Simulation summary

| compound | symmetry | case | experiment | functional | remark | result |
|---|---|---|---|---|---|---|
| tetragonal CoRuAl₂ | P4/mmm | - | - | PBEsol | without LO-TO splitting | highest phonon wavenumber at q = 0 (without LO–TO splitting) 387 cm-1 |
| hexagonal Sc₂Mn₂N₃Cl₃ | P6̄m2 | - | - | HSE06 | - | highest spin magnetic moment among all atomic sites 3.902 μB |
| trigonal GeSSe | P3m1 | - | - | LDA | without LO-TO splitting | highest phonon wavenumber at q = 0 (without LO–TO splitting) 352 cm-1 |
| α-LiBi | - | at 2 gigapascals | - | PBEsol | - | atomic volume 22.0 Å³ per atom |
| cubic GaB₃P₄ | P4̄3m | ordered P4̄2m structure | - | PET-OMat-S (machine-learned potential) | - | atomic volume 13.8 Å³ per atom |
| monoclinic InAlPAs | Cc | - | - | PBEsol | - | a 8.167 angstrom; lattice parameter b 8.166 angstrom; unit cell dimension c 7.037 angstrom; volumetric mass density 4.288 g/cm^3; ⟨dNN⟩ 2.438 angstrom; β (conventional cell) 125.2 ° |
| orthorhombic ordered Sn₀.₅Ge₀.₅ | Imm2 | (001) in-plane biaxial strain of +0.5% | - | PBE+rVV10L | - | average DOS within approximately ±0.2 eV of the Fermi level 0.064 states/eV per atom |
| tetragonal VAl₃ (vanadium trialuminide) | I4/mmm | in the TaAl₃ lattice | - | PBEsol | - | ⟨dNN⟩ 2.711 angstrom; mean distance between the vanadium site and the 12 closest atoms 2.813 angstrom |
| 10H-zinc monosulfide | - | (101̄0) in-plane biaxial strain of -1.5% | unstrained ZnS (phase not stated): hole mass 0.58 m_e (300 K, zincblende and wurtzite not distinguished) | PBE | - | hole effective mass mh* harmonically averaged over directions 0.393 m0; strain energy 3.899 meV per atom; avg. in-plane stress (+ = tension) -1.971 GPa |
| cubic WGe | P2₁3 | in the RuGe lattice | - | PBE | - | ⟨dNN⟩ 2.468 angstrom; mean distance between the tungsten site and the 13 closest atoms 2.799 angstrom |
| rock-salt AgF | Fm-3m | - | volume 14.89 Å³/atom (diffraction) | RPBE | - | atomic volume 17.2 Å³ per atom |
| tetragonal ordered Nb₀.₅Ta₀.₅C | P4/mmm | - | - | r2SCAN | - | atomic volume 11.2 Å³ per atom |
| orthorhombic ordered MoS₁.₅Te₀.₅ | Imm2 | at 6 gigapascals | - | PBE+D3(BJ) | - | atomic volume 17.5 Å³ per atom |
| wurtzite cadmium(II) telluride | P6₃mc | (112̄0) in-plane biaxial strain of -1% | unstrained CdTe (F-43m): volume 34.01 Å³/atom (diffraction) | PBEsol | - | atomic volume 33.9 Å³ per atom |
| cubic FeNi | Pm3̄m | - | FeNi (alloy, Fm-3m): ordered moment 2.6 μB (for Fe, neutron diffuse scattering) | MS2 | - | average DOS within approximately ±0.2 eV of the Fermi level 1.090 states/eV per atom; average Fermi velocity 3.499 10⁵ m/s; degree of spin polarisation around EF -70.05 %; highest spin magnetic moment among all atomic sites 2.932 μB |
| monoclinic Cd₂As₃I | C2/c | - | - | HSE06 | - | calculated minimum direct energy gap 1.806 eV |
| trigonal CdSiSb₂ | P3m1 | - | - | PET-MAD-S 1.6 (machine-learned potential) | - | shear modulus (VRH average) 14.14 GPa; Hill Young's modulus EH 38.33 GPa; c11 61.89 GPa; c12 42.71 GPa; c13 26.18 GPa; c33 83.56 GPa |
| cubic BaF2 | Fm-3m | - | electronic permittivity 2.09, refractive index 1.48 (average index) | PBEsol | - | min. optical phonon freq. at Γ (imag. as negative) 182.8 cm-1; average electronic part of the relative permittivity 2.405; long-wavelength index of refraction (isotropic average) 1.551; optical birefringence (extraordinary minus ordinary) 0.000 |
| triclinic Al₅GaAs₄Sb₂ | P1 | (100) in-plane biaxial strain of -1% | - | PBE0@PBE | - | calculated minimum direct energy gap 2.186 eV |
| orthorhombic S (elemental sulfur) | Pbam | - | - | PBE+D3(BJ) | - | average DOS within approximately ±0.2 eV of the Fermi level 0.430 states/eV per atom; average Fermi velocity 8.389 10⁵ m/s; total energy with respect to the P3221 structure 224.9 meV per atom |
| Ge7Si3 | R3m | at 1 GPa | - | MACE-MPA-0 (machine-learned potential) | - | atomic volume 22.1 Å³ per atom |
| SnGe2Se3 | C2/m | +0.75% biaxial strain in the (010) plane | - | PBE | - | longest Sn–neighbour distance in the first coordination sphere 3.097 angstrom; strain perpendicular to the (010) plane -0.393 % |
| orthorhombic Li₂Au₂Sn₂Sb₃As | Fmm2 | - | - | SevenNet-l3i5 (machine-learned potential) | - | min. optical phonon freq. at Γ (imag. as negative) 13.64 cm-1 |
| cubic ordered Sc₀.₂₅Ga₀.₇₅N | Pm3̄m | - | - | PBEsol | - | min. optical phonon freq. at Γ (imag. as negative) 135.6 cm-1 |